NbMo3S8 (space group Imm2) was studied in GFN1-xTB (tight binding), where its volume equals 17.3 Å³/atom.

Within GGA-PBEsol, WTaAl10 (space group P312) is found to have a density of 5.660 g/cm³, a mean distance to the nearest neighbour of 2.752 Å, a lattice constant a of 4.911 Å, a lattice constant c of 8.913 Å and a mean distance from the Ta site to its 12 nearest neighbours of 2.809 Å.

Within SevenNet-0 (machine-learned potential), rutile-type silica is found to have a shear modulus (Hill average) of 207.6 GPa, a Young's modulus (Hill average) of 509.2 GPa, an elastic constant C11 of 443.5 GPa, an elastic constant C12 of 219.2 GPa, an elastic constant C13 of 201.6 GPa and an elastic constant C33 of 707.3 GPa. As measured, it has a shear modulus of 220 GPa (stishovite (rutile structure), 298 K, isotropic average), a Young's modulus of 536.2 GPa (stishovite), a C11 of 453 GPa (stishovite (rutile structure), 298 K), a C12 of 211 GPa (stishovite (rutile structure), 298 K), a C13 of 192 GPa (single crystal, Brillouin scattering) and a C33 of 776 GPa (stishovite (rutile structure), 298 K).

Within PET-OMat-S+D3(BJ) (machine-learned potential), Ta₂NbSbO₁₀ (space group Pmm2, orthorhombic) is found to have a lowest optical phonon at the zone centre (negative if imaginary) of 41.59 cm⁻¹.

B2 ZnLa was studied in GGA-PBEsol, where its elastic constant C44 equals 39.66 GPa, its Poisson's ratio (Hill average) equals 0.282, its longitudinal speed of sound in a polycrystal equals 3.621 km/s, its transverse speed of sound in a polycrystal equals 1.994 km/s and its elastic Debye temperature equals 225.9 K.

Cs₂CdZnO₃ (space group Pc, monoclinic) (+1% biaxial strain in the (100) plane) was studied in GGA-PBEsol, where its mean electron effective mass equals 0.19 m_e.

Within GGA-PBE, ordered Mg₀.₇₅Zn₀.₂₅F₂ (space group Pmmm, orthorhombic) (remark: doubtful) is found to have a hole mass (harmonic mean over directions) of 2.956 m_e.

AgHgAsTe₃ (space group Cc, monoclinic) was studied in r²SCAN, where its formation energy equals -0.08 eV/atom.

Within r²SCAN, Cs₂V₂OF₁₀ (space group P2/c, monoclinic) is found to have a largest spin moment on one atom of 0.000 μB.

Within rev-vdW-DF2, ordered AuCl₀.₅I₀.₅ (space group P4mm, tetragonal) (remark: without LO-TO splitting) is found to have a highest zone-center phonon frequency of 181 cm-1.

ordered W₀.₅Mo₀.₅O₃ (space group P4/nmm, tetragonal) (+0.5% biaxial strain in the (110) plane) was studied in PET-MAD-S 1.6 (machine-learned potential), where its lowest optical phonon at the zone centre (negative if imaginary) equals -194.7 cm⁻¹.

Within GGA-PBEsol, Zr3SiO8 (space group P2/m) is found to have a hole mass (harmonic mean over directions) of 2.087 m_e.